At the GGA-PBEsol level, CaMg2Bi2 in P-3m1 shows a calculated largest energy gap near the Fermi level of 0.510 eV and a calculated HOMO-LUMO energy gap ΔEHL of 0.510 eV.
At the PBE0@PBE level, Cd2Zn2S3Se in P3m1 shows a calculated largest energy gap near the Fermi level of 2.428 eV and a calculated HOMO-LUMO energy gap ΔEHL of 2.428 eV.
Experiment gives InF3 (R-3c) a band gap of 8.2 eV. At the GGA-PBEsol level, InF3 in R-3c shows a calculated largest energy gap near the Fermi level of 4.173 eV and a calculated HOMO-LUMO energy gap ΔEHL of 4.173 eV.
As measured, unstrained W0.5Mo0.5S2 (alloy, P63/mmc) has a band gap of 1.4 eV (photoluminescence at ambient conditions). According to HSE06@PBE, ordered W0.5Mo0.5S2 in P-6m2 (under +2.25% of biaxial strain in the (0001) plane) has a calculated largest energy gap near the Fermi level of 1.068 eV and a calculated HOMO-LUMO energy gap ΔEHL of 1.068 eV.
According to r²SCAN+D3(BJ), Al substituting for Si (site 3 of 3) in PbSiC2 in P3m1 (1 in 12) has a calculated largest energy gap near the Fermi level of 0.352 eV and a calculated HOMO-LUMO energy gap ΔEHL of 0.000 eV.
According to GGA-PBEsol, a neutral Mg vacancy (site 1 of 4) in magnesium sulfide (MgS) in P6_3mc (48-atom cell) has a calculated largest energy gap near the Fermi level of 2.842 eV and a calculated HOMO-LUMO energy gap ΔEHL of 0.068 eV.
As measured, unstrained AlSb (zincblende, F-43m) has a band gap of 1.63 eV. At the PBE+D3 level, aluminum antimonide (AlSb) in Cmc2_1 (under +1.2% of biaxial strain in the (11-20) plane) shows a calculated largest energy gap near the Fermi level of 0.910 eV and a calculated HOMO-LUMO energy gap ΔEHL of 0.910 eV.
According to GGA-PBE, O on the N site (site 6 of 6) in Al5GaN6 in P3m1 (1 in 24) has a calculated largest energy gap near the Fermi level of 2.999 eV and a calculated HOMO-LUMO energy gap ΔEHL of 0.000 eV.